Computed values

Calculations on In₃P₂As in P3m1 with PET-OMat-S (machine-learned potential) yield a Hill-averaged shear modulus G_H of 29.29 GPa, a Hill-averaged Young's modulus of 74.37 GPa, a C11 of 98.79 GPa, a C12 of 34.25 GPa, a C13 of 27.76 GPa and a C33 of 106.5 GPa.
With SevenNet-l3i5 (machine-learned potential), we obtain for HfVO4 in P-421m a Hill-averaged shear modulus G_H of 83.32 GPa, a Hill-averaged Young's modulus of 220.6 GPa, a C11 of 266.2 GPa, a C12 of 184.3 GPa, a C13 of 157.8 GPa and a C33 of 349.3 GPa.
With DFT-r2SCAN, we obtain for TiZrSr₂O₆ in Amm2 (relaxed from orthorhombic Amm2) a Hill-averaged shear modulus G_H of 71.97 GPa, a Hill-averaged Young's modulus of 184.9 GPa, a Poisson's ratio from the Hill-averaged bulk and shear moduli of 0.284, a longitudinal wave velocity of the polycrystalline aggregate of 6.832 km/s and a transverse wave speed c_T in a polycrystalline solid of 3.750 km/s.
With PET-OMat-S (machine-learned potential), we obtain for NiCo₂FeB₂ in Cm a Hill-averaged shear modulus G_H of 109.4 GPa, a Hill-averaged Young's modulus of 286.9 GPa, a Poisson's ratio from the Hill-averaged bulk and shear moduli of 0.311, a longitudinal wave velocity of the polycrystalline aggregate of 7.058 km/s, a transverse wave speed c_T in a polycrystalline solid of 3.693 km/s and a Debye temperature derived from elastic moduli of 596.5 K.
With PET-MAD-S 1.6+D3(BJ) (machine-learned potential), we obtain for InGaS2 in P63mc a Hill-averaged shear modulus G_H of 19.67 GPa, a Hill-averaged Young's modulus of 49.64 GPa, a C11 of 93.57 GPa, a C12 of 30.98 GPa, a C13 of 12.92 GPa and a C33 of 42.53 GPa.
With PET-OMat-S (machine-learned potential), we obtain for NiCo₂RuSi₈ in C2/m a Hill-averaged shear modulus G_H of 47.60 GPa, a Hill-averaged Young's modulus of 129.5 GPa, a Poisson's ratio from the Hill-averaged bulk and shear moduli of 0.361, a longitudinal wave velocity of the polycrystalline aggregate of 6.538 km/s, a transverse wave speed c_T in a polycrystalline solid of 3.051 km/s and a Debye temperature derived from elastic moduli of 428.6 K.
With DFT-PBEsol, we obtain for wurtzite ZnO in P63mc a Hill-averaged shear modulus G_H of 40.71 GPa, a Hill-averaged Young's modulus of 111.7 GPa, a C11 of 204.7 GPa, a C12 of 124.4 GPa and a C13 of 110.0 GPa. Measurements on ZnO (P63mc) find a shear modulus of 47 GPa, a Young's modulus of 123.5 GPa (ceramic, pore-free), a C11 of 210 GPa (single crystal), a C12 of 117.7 GPa (300 K) and a C13 of 105.1 GPa (single crystal, 300 K).
Calculations on Al₃Ga₂Sc₃N₈ in Pm with MACE-MPA-0 (machine-learned potential) yield a Hill-averaged shear modulus G_H of 68.40 GPa, a Hill-averaged Young's modulus of 178.4 GPa, a Poisson's ratio from the Hill-averaged bulk and shear moduli of 0.304, a longitudinal wave velocity of the polycrystalline aggregate of 7.834 km/s, a transverse wave speed c_T in a polycrystalline solid of 4.157 km/s and a Debye temperature derived from elastic moduli of 600.0 K.
Calculations on GdTiO2S in P4/mmm with MACE-MPA-0 (machine-learned potential) yield a Hill-averaged shear modulus G_H of 41.24 GPa, a Hill-averaged Young's modulus of 112.1 GPa, a C11 of 273.7 GPa, a C12 of 132.2 GPa, a C13 of 63.96 GPa and a C33 of 176.3 GPa.
With PET-OMAD-S+D3(BJ) (machine-learned potential), we obtain for In2TeSe in R3m a Hill-averaged shear modulus G_H of 15.58 GPa, a Hill-averaged Young's modulus of 40.32 GPa, a C11 of 61.28 GPa, a C12 of 23.08 GPa, a C13 of 17.86 GPa and a C33 of 54.87 GPa.
With MACE-MPA-0 (machine-learned potential), we obtain for OsTaLi₂O₆ in R3 a Hill-averaged shear modulus G_H of 73.99 GPa, a Hill-averaged Young's modulus of 184.7 GPa, a C11 of 214.8 GPa, a C12 of 54.60 GPa, a C13 of 90.30 GPa and a C33 of 200.2 GPa.
With PET-OMat-S (machine-learned potential), we obtain for RuV in Pm3̄m (same cell size and shape as VFe) a Hill-averaged shear modulus G_H of 122.6 GPa, a Hill-averaged Young's modulus of 335.8 GPa, a C11 of 552.5 GPa, a C12 of 365.6 GPa, a C44 of 147.2 GPa and a Poisson's ratio from the Hill-averaged bulk and shear moduli of 0.369.
Calculations on InCaLiF₆ in P3̄1c with PET-MAD-S 1.6 (machine-learned potential) yield a Hill-averaged shear modulus G_H of 28.33 GPa, a Hill-averaged Young's modulus of 73.76 GPa, a C11 of 97.40 GPa, a C12 of 46.77 GPa, a C13 of 48.72 GPa and a C33 of 78.16 GPa.
With SevenNet-l3i5 (machine-learned potential), we obtain for Sn₃TiS₄Se₄ in C2/m a Hill-averaged shear modulus G_H of 16.11 GPa, a Hill-averaged Young's modulus of 41.40 GPa, a Poisson's ratio from the Hill-averaged bulk and shear moduli of 0.285, a longitudinal wave velocity of the polycrystalline aggregate of 3.404 km/s, a transverse wave speed c_T in a polycrystalline solid of 1.866 km/s and a Debye temperature derived from elastic moduli of 210.8 K.
With PET-OMat-S (machine-learned potential), we obtain for Zr₂NbCN₂ in P3m1 a Hill-averaged shear modulus G_H of 139.0 GPa, a Hill-averaged Young's modulus of 350.5 GPa, a C11 of 421.3 GPa, a C12 of 142.4 GPa, a C13 of 171.0 GPa and a C33 of 386.3 GPa.
With PET-OMat-S (machine-learned potential), we obtain for Ni₆ZrGe₃Si₃ in P6̄m2 a Hill-averaged shear modulus G_H of 69.34 GPa, a Hill-averaged Young's modulus of 180.8 GPa, a C11 of 219.2 GPa, a C12 of 103.5 GPa, a C13 of 104.5 GPa and a C33 of 343.4 GPa.
With PET-OMat-S (machine-learned potential), we obtain for W3MoO12 in Cmmm a Hill-averaged shear modulus G_H of 125.7 GPa and a Hill-averaged Young's modulus of 315.1 GPa.
With MACE-MPA-0 (machine-learned potential), we obtain for CaSrSn2O6 in P4/mmm a Hill-averaged shear modulus G_H of 82.60 GPa, a Hill-averaged Young's modulus of 208.4 GPa, a C11 of 279.7 GPa, a C12 of 79.65 GPa, a C13 of 77.45 GPa and a C33 of 282.8 GPa.
With PET-MAD-S 1.6 (machine-learned potential), we obtain for Sn₂Cu₃Li in P3̄m1 a Hill-averaged shear modulus G_H of 18.64 GPa, a Hill-averaged Young's modulus of 51.41 GPa, a C11 of 86.71 GPa, a C12 of 68.07 GPa, a C13 of 47.66 GPa and a C33 of 140.5 GPa.
With SevenNet-l3i5 (machine-learned potential), we obtain for AlMn₆Si in Pm3̄ a Hill-averaged shear modulus G_H of 103.5 GPa, a Hill-averaged Young's modulus of 263.2 GPa, a C11 of 442.5 GPa, a C12 of 66.04 GPa, a C44 of 67.78 GPa and a Poisson's ratio from the Hill-averaged bulk and shear moduli of 0.271.
With PET-MAD-S 1.6 (machine-learned potential), we obtain for Al₂InScN₄ in P3m1 a Hill-averaged shear modulus G_H of 76.01 GPa, a Hill-averaged Young's modulus of 198.8 GPa, a C11 of 279.7 GPa, a C12 of 118.9 GPa, a C13 of 112.7 GPa and a C33 of 299.9 GPa.
Calculations on InGa2AsSb2 in I-4m2 with PET-MAD-S 1.6 (machine-learned potential) yield a Hill-averaged shear modulus G_H of 27.71 GPa, a Hill-averaged Young's modulus of 70.15 GPa, a C11 of 91.54 GPa, a C12 of 20.45 GPa, a C13 of 37.23 GPa and a C33 of 76.26 GPa.
Calculations on AlGaIn₂Sb₄ in Pmm2 with DFT-PBEsol yield a Hill-averaged shear modulus G_H of 23.96 GPa, a Hill-averaged Young's modulus of 61.34 GPa, a Poisson's ratio from the Hill-averaged bulk and shear moduli of 0.280, an empirically predicted hardness H_V of 3.618 GPa, a longitudinal wave velocity of the polycrystalline aggregate of 3.836 km/s and a transverse wave speed c_T in a polycrystalline solid of 2.120 km/s.
Calculations on Cr in Im-3m with PET-MAD-S 1.6 (machine-learned potential) yield a Hill-averaged shear modulus G_H of 123.1 GPa, a Hill-averaged Young's modulus of 292.6 GPa, a C11 of 392.9 GPa, a C12 of 38.14 GPa, a C44 of 96.09 GPa and a Poisson's ratio from the Hill-averaged bulk and shear moduli of 0.188. In the lab, it shows a shear modulus of 115.4 GPa, a Young's modulus of 279 GPa (bcc), a C11 of 350 GPa (bcc), a C12 of 67.8 GPa (bcc, single crystal, 298 K), a C44 of 101 GPa (single crystal) and a Poisson's ratio of 0.21 (isotropic).